Computed values

Y₂NBi (P4/nmm), (110) plane strained biaxially by -1% by AM05 -> average volume per atom 22.4 Å3/atom
Rb2ThPbS4 (P2/m) by MACE-MPA-0+D3(BJ) (machine-learned potential) -> arithmetic mean of the Voigt and Reuss shear moduli 19.20 GPa, isotropic Young's modulus in the Voigt–Reuss–Hill (VRH) scheme 48.70 GPa, Voigt-Reuss-Hill Poisson ratio ν_VRH 0.268, longitudinal sound velocity vl (polycrystalline) 3.428 km/s, vt (polycrystal) 1.930 km/s, Debye temperature from elastic constants 206.4 K
ScInSe₂ (P6₃/mmc) by MACE-MPA-0 (machine-learned potential) (remark: without LO-TO splitting) -> maximum zone-center phonon frequency (no LO-TO splitting) 267 cm⁻¹
ScAs₃Te₆ (R3m) by HSE06+D3(BJ) -> CBM effective mass 0.39 m_e
Na₃AuS₂ (R-3c) by WC -> calculated band-gap energy 2.31 eV
Cd₃Hg₃S₄Se₂ (P3m1) by DFT-LDA (remark: doubtful: it includes the strain energy of another functional's geometry) -> ΔEf -0.41 eV per atom
BeCd₄S₂Se₃ (R3m) by GGA-PBEsol -> incompressibility 57 GPa
MgZn₅S₂Te₄ (Cm) by HISS (remark: doubtful) -> hole effective mass mh* harmonically averaged over directions 0.312 m_e
SnPS₃ (R-3) by r2SCAN+rVV10 -> average volume per atom 24.1 Å3/atom [experiment: SnPS3 (P21/c): volume = 22.66 Å³/atom (diffraction)]
MnAl₂ (P4/mmm) by rev-vdW-DF2 (remark: doubtful: the cell isn't fully relaxed) -> electronic DOS in a window of about ±0.4 eV centered on the Fermi energy 0.680 states/eV per atom, spin polarization near EF 13.80 %, maximum local spin moment 1.200 Bohr magnetons
Cd₂Sn₂AsP₃ (C2) by r2SCAN meta-GGA -> lowest zone-centre optic mode frequency (negative when imaginary) 54.74 cm⁻¹
BaWF₆ (Fm-3m) by r2SCAN meta-GGA -> cell length a 9.108 Å, density ρ 3.826 g/cc, mean nearest-neighbour distance 2.042 Å, distance from barium to the closest atom in its first coordination shell 2.590 Å, maximum first-shell bond length around barium 2.590 Å
Ti4AlC2As (P-6m2) by HISS+SOC -> electronic DOS in a window of about ±0.2 eV centered on the Fermi energy 0.402 states/eV per atom
Pb₃Zn₂SeSTe₃ (Cm) by r2SCAN meta-GGA -> vt (polycrystal) 1.302 km/s, Debye temperature from elastic constants 136.2 K
NaBiF₄ (I4₁/amd), lattice parameters set to AgBiF₄ values by GGA-PBEsol (remark: without LO-TO splitting) -> maximum zone-center phonon frequency (no LO-TO splitting) 412 cm⁻¹
Ti₄C₂PS (P-6m2) by GGA-PBEsol -> ρ(300 K) 24.2 micro-ohm cm